Calculated properties

DFT (PBEsol) predicts that chalcopyrite ZnSnP2 (I-42d) (+1% biaxial strain in the (001) plane) has a volume of 23 Å³ per atom.
MS1 predicts that MgHg4Te5 (R3m) has a volume of 35 Å³ per atom.
rVV10 predicts that indium oxychloride (Pmmn, No. 59) has a volume of 20 Å³ per atom.
SevenNet-l3i5 (machine-learned potential) gives Lu2OSeF2 (R-3m, No. 166) (ε_biax = +1% in the (11-20) plane) a volume of 15 Å³ per atom.
DFT (PBEsol) predicts that Al5InAs6 (P-31m, No. 162) (uniaxial [1-100] strain of -3%) has a volume of 19 Å³ per atom.
DFT-LDA predicts that Sr3CaGa2 (P4/mmm, No. 123) has a volume of 32 Å³ per atom.
DFT-LDA gives ScAlPAs (P3m1, No. 156) a volume of 24 Å³ per atom.
r2SCAN+rVV10 gives TaIr (Cmcm, No. 63) a volume of 16 Å³ per atom. When TaIr (Pmma) is measured, the volume is 15.47 Å³/atom (diffraction).
rVV10 gives Sb2Se2Te (R3m, No. 160) a volume of 30 Å³ per atom. Experimentally, it has a volume of 28.79 Å³/atom (diffraction).
HSEsol+SOC gives Ti2RhCuAl2 (P-6m2, No. 187) a volume of 14 Å³ per atom.
DFT (PBEsol) gives WTi5C3N3 (P4mm, No. 99) a volume of 10 Å³ per atom.
r2SCAN meta-GGA predicts that PtNiCu6 (P4/mmm, No. 123) has a volume of 12 Å³ per atom.
CHGNet 0.3.0 (machine-learned potential) predicts that MgCd (P4/mmm, No. 123) has a volume of 22 Å³ per atom. When MgCd (Pmma) is measured, the volume is 21.31 Å³/atom (diffraction).
PET-OMAD-S (machine-learned potential) gives Ca6Mg3Ag2Au (Cmmm, No. 65) a volume of 27 Å³ per atom.
r2SCAN meta-GGA gives La4Pd3O8 (I4/mmm, No. 139) (ε_biax = -0.8% in the (001) plane) a volume of 15 Å³ per atom.
DFT (PBEsol) gives Cd4SSe3 (R3m, No. 160) (ε_biax = +2% in the (0001) plane) a volume of 28 Å³ per atom.
SOGGA11 gives Cu3N (Pm-3m) a volume of 14 Å³ per atom. As measured, it has a volume of 13.87 Å³/atom (diffraction).
DFT-LDA predicts that TlMgAlCl6 (P312, No. 149) has a volume of 25 Å³ per atom.
DFT (PBEsol) predicts that Zn2SnSiN4 (I-4, No. 82) (ε_biax = +1% in the (001) plane) has a volume of 12 Å³ per atom.
DFT (PBEsol) predicts that KAgPCl6 (C2) has a volume of 27 Å³ per atom.
WC gives LaOsSi3 (I4mm, No. 107) a volume of 18 Å³ per atom.
DFT (PBEsol) predicts that In2Ga4P3As3 (P3m1, No. 156) has a volume of 23 Å³ per atom.
HSE06 hybrid DFT gives In2Ga4P3Sb3 (P3m1, No. 156) a volume of 26 Å³ per atom.
HSE06 hybrid DFT gives Ba2N2F (C2/c, No. 15) (ε_biax = -1% in the (001) plane) a volume of 20 Å³ per atom.